Calculated properties

* K6Ag2IBr3 (C2): HSE06 volumetric mass density 2.754 g/cc, average nearest-neighbour interatomic distance 3.369 Å, unit-cell parameter a 8.434 Å, unit-cell edge length b 14.75 Å, c-axis length 8.424 Å, interaxial angle β in the conventional cell 109.9 deg
* Sn3Ge5 (Cm): r2SCAN volumetric mass density 5.479 g/cc, average nearest-neighbour interatomic distance 2.561 Å, unit-cell parameter a 15.80 Å, unit-cell edge length b 4.240 Å, c-axis length 7.347 Å, interaxial angle β in the conventional cell 117.6 deg
* LuYH4 (P4/nmm, No. 129), 2/2 superlattice: r2SCAN volumetric mass density 6.718 g/cc, average nearest-neighbour interatomic distance 2.196 Å, unit-cell parameter a 3.598 Å, c-axis length 10.23 Å, mean Lu–neighbor distance (8 nearest neighbors) 2.179 Å, mean Y–neighbor distance (8 nearest neighbors) 2.236 Å
* YLiSSe (Cmm2): HSE06 volumetric mass density 3.821 g/cc, average nearest-neighbour interatomic distance 2.612 Å, unit-cell parameter a 9.094 Å, unit-cell edge length b 9.704 Å, c-axis length 4.075 Å, average distance from the Li site to its 4 nearest neighbors 2.589 Å
* Zn6Te5S (Cm, No. 8): r2SCAN+D3(BJ) volumetric mass density 5.488 g/cc, average nearest-neighbour interatomic distance 2.521 Å, unit-cell parameter a 7.285 Å, unit-cell edge length b 12.62 Å, c-axis length 7.407 Å, interaxial angle β in the conventional cell 109.2 deg
* cubic calcium fluoride, +1.5% axial strain in the [110] direction: r2SCAN volumetric mass density 3.204 g/cc, average nearest-neighbour interatomic distance 2.347 Å, d_min(Ca–first shell) 2.347 Å, distance from Ca to its farthest first-shell neighbor 2.373 Å, mean transverse strain ε_trans -0.448 %; vs lab value: unstrained CaF2 (Fm-3m): density = 3.179 g/cm³ (single crystal, 298 K)
* Ga2Te5 (digallium pentatelluride) (Cmc21, No. 36): r2SCAN+D3(BJ) volumetric mass density 5.689 g/cc, average nearest-neighbour interatomic distance 2.664 Å, unit-cell parameter a 4.167 Å, unit-cell edge length b 16.09 Å, c-axis length 13.54 Å, mean Ga–neighbor distance (4 nearest neighbors) 2.655 Å; vs lab value: Ga2Te5 (tetragonal, I4/m): density = 5.85 g/cm³ (single crystal, directly measured density)
* Mo3ReS4Se2Te2 (P3m1, No. 156): rVV10 volumetric mass density 6.637 g/cc, average nearest-neighbour interatomic distance 2.551 Å, unit-cell parameter a 3.369 Å, c-axis length 25.84 Å, average distance from the Re site to its 6 nearest neighbors 2.429 Å
* PbFe3Sb2 (P-6m2, No. 187): r2SCAN volumetric mass density 8.670 g/cc, average nearest-neighbour interatomic distance 2.689 Å, unit-cell parameter a 5.412 Å, c-axis length 4.668 Å, average distance from the Sb site to its 6 nearest neighbors 2.741 Å
* Al3Ni2Ti (P-3m1, No. 164): r2SCAN volumetric mass density 5.091 g/cc, average nearest-neighbour interatomic distance 2.495 Å, unit-cell parameter a 4.146 Å, c-axis length 5.394 Å, average distance from the Ti site to its 8 nearest neighbors 2.736 Å
* CdHg2Zn2S5 (Imm2): r2SCAN volumetric mass density 5.775 g/cc, average nearest-neighbour interatomic distance 2.450 Å, unit-cell parameter a 3.996 Å, unit-cell edge length b 3.999 Å, c-axis length 28.96 Å, average distance from the S site to its 4 nearest neighbors 2.471 Å
* Pd2P (Fm-3m): r2SCAN volumetric mass density 8.790 g/cc, average nearest-neighbour interatomic distance 2.464 Å, unit-cell parameter a 5.690 Å, average distance from the Pd site to its 4 nearest neighbors 2.464 Å
* CoCeSi2 (Cmcm, No. 63): PBEsol volumetric mass density 6.501 g/cc, average nearest-neighbour interatomic distance 2.480 Å, unit-cell parameter a 3.987 Å, unit-cell edge length b 16.44 Å, c-axis length 3.979 Å, average distance from the Ce site to its 15 nearest neighbors 3.097 Å
* LaYSi2 (Amm2, No. 38): r2SCAN volumetric mass density 4.925 g/cc, average nearest-neighbour interatomic distance 2.783 Å, unit-cell parameter a 3.916 Å, unit-cell edge length b 4.458 Å, c-axis length 10.97 Å, average distance from the Y site to its 7 nearest neighbors 3.105 Å
* CdLiRbO2 (P3m1, No. 156): r2SCAN volumetric mass density 5.040 g/cc, average nearest-neighbour interatomic distance 2.282 Å, unit-cell parameter a 3.544 Å, c-axis length 7.174 Å, average distance from the Rb site to its 9 nearest neighbors 2.960 Å
* ZnHg3SnTe5 (R3m, No. 160): r2SCAN volumetric mass density 6.577 g/cc, average nearest-neighbour interatomic distance 2.809 Å, unit-cell parameter a 4.574 Å, c-axis length 59.53 Å, average distance from the Sn site to its 4 nearest neighbors 3.127 Å
* In7As4Sb3 (R3m): r2SCAN volumetric mass density 5.558 g/cc, average nearest-neighbour interatomic distance 2.693 Å, unit-cell parameter a 4.459 Å, c-axis length 76.44 Å, average distance from the In site to its 4 nearest neighbors 2.732 Å
* HgCa2NSb (P4/mmm, No. 123): r2SCAN volumetric mass density 6.336 g/cc, average nearest-neighbour interatomic distance 2.557 Å, unit-cell parameter a 4.903 Å, c-axis length 4.541 Å, average distance from the Hg site to its 2 nearest neighbors 2.271 Å
* AuHf5 (Cmmm, No. 65): r2SCAN volumetric mass density 14.32 g/cc, average nearest-neighbour interatomic distance 3.086 Å, unit-cell parameter a 4.396 Å, unit-cell edge length b 13.12 Å, c-axis length 4.380 Å, average Hf-site bond length (first coordination sphere) 3.257 Å
* VCsTe3 (C2221, No. 20): r2SCAN volumetric mass density 5.335 g/cc, average nearest-neighbour interatomic distance 2.821 Å, unit-cell parameter a 8.085 Å, unit-cell edge length b 14.26 Å, c-axis length 6.121 Å, average Te-site bond length (first coordination sphere) 2.600 Å
* NiIrCo3 (Cm, No. 8): r2SCAN volumetric mass density 12.23 g/cc, average nearest-neighbour interatomic distance 2.460 Å, unit-cell parameter a 7.924 Å, unit-cell edge length b 3.651 Å, c-axis length 5.590 Å, interaxial angle β in the conventional cell 134.1 deg
* Al2La6O (Fm-3m, No. 225), -0.75% axial strain in the [110] direction: r2SCAN volumetric mass density 5.815 g/cc, average nearest-neighbour interatomic distance 2.738 Å, d_min(Al–first shell) 3.551 Å, distance from Al to its farthest first-shell neighbor 3.584 Å, mean transverse strain ε_trans 0.179 %
* cubic nitrogen dioxide: r2SCAN+D3(BJ) volumetric mass density 2.011 g/cc; vs lab value: density = 1.979 g/cm³ (solid, 78 K)
* K2PBr5 (C2): r2SCAN volumetric mass density 2.617 g/cc, average nearest-neighbour interatomic distance 2.679 Å, unit-cell parameter a 13.79 Å, unit-cell edge length b 6.118 Å, c-axis length 8.970 Å, interaxial angle β in the conventional cell 121.5 deg
* scheelite-type rubidium pertechnetate: PBEsol volumetric mass density 3.703 g/cc, average nearest-neighbour interatomic distance 1.912 Å, unit-cell parameter a 5.821 Å, c-axis length 13.09 Å, average distance from the Rb site to its 8 nearest neighbors 2.941 Å; vs lab value: a = 5.758, c = 13.54 Å (diffraction)
* NbNaO2 (P63/mmc, No. 194): PBEsol volumetric mass density 5.674 g/cc, average nearest-neighbour interatomic distance 2.184 Å, unit-cell parameter a 2.946 Å, c-axis length 11.51 Å, mean Na–neighbor distance (6 nearest neighbors) 2.325 Å; vs lab value: a = 2.955, c = 11.647 Å (diffraction)
* Mg4Mn4Sn3Ge (I4mm): r2SCAN volumetric mass density 5.062 g/cc, average nearest-neighbour interatomic distance 2.749 Å, unit-cell parameter a 5.994 Å, c-axis length 13.62 Å, mean Sn–neighbor distance (4 nearest neighbors) 2.785 Å
* Ba2C2Te (C2/m, No. 12): r2SCAN volumetric mass density 4.504 g/cc, average nearest-neighbour interatomic distance 2.381 Å, unit-cell parameter a 8.850 Å, unit-cell edge length b 4.659 Å, c-axis length 8.220 Å, interaxial angle β in the conventional cell 112.0 deg
* Pb2Cd2SSe2Te (Amm2, No. 38): PBEsol volumetric mass density 5.971 g/cc, average nearest-neighbour interatomic distance 2.705 Å, unit-cell parameter a 4.453 Å, unit-cell edge length b 9.332 Å, c-axis length 12.81 Å, average distance from the Pb site to its 4 nearest neighbors 2.939 Å
* In3Zn3La3Eu2Ca (Imm2, No. 44): PBEsol volumetric mass density 6.625 g/cc, average nearest-neighbour interatomic distance 3.249 Å, unit-cell parameter a 5.349 Å, unit-cell edge length b 16.09 Å, c-axis length 7.581 Å, mean Ca–neighbor distance (8 nearest neighbors) 3.234 Å
* GaIn2AlO6 (P-6m2, No. 187): r2SCAN volumetric mass density 6.267 g/cc, average nearest-neighbour interatomic distance 1.960 Å, unit-cell parameter a 3.287 Å, c-axis length 11.96 Å, average distance from the Al site to its 5 nearest neighbors 1.887 Å
* Mg7Se6Te (R3m): r2SCAN volumetric mass density 3.354 g/cc, average nearest-neighbour interatomic distance 2.587 Å, unit-cell parameter a 4.255 Å, c-axis length 73.07 Å, average distance from the Mg site to its 4 nearest neighbors 2.609 Å